Calculated properties

Rb2CaZn2SeS3 (Cm, #8) by HSE06 → calculated band gap 3.31 eV
AgAlSe2 (P3m1, #156), (11-20) face, 3.7 Å film by HSE06 (remark: doubtful: the cells may differ in a second way, such as a distortion that only some of them made, so their differences needn't come from the stated change) → calculated band gap 3.41 eV [measured: bulk AgAlSe2 (I-42d): band gap 2.55 eV]